PBE0@PBE gives a (1 1 0)-oriented surface of 3C-CSi (No. 216) (H-capped slab of thickness 9.2 Å) an ionization energy of 6.09 eV.

DFT-PBE gives a (1 0 0)-oriented surface of rutile O2Ti (slab thickness = 11.6 Å) an ionization energy of 7.61 eV. In the lab, O2Ti (P42/mnm) shows an ionisation energy of 7.36 eV (single crystal, (001) face, photoelectron spectroscopy).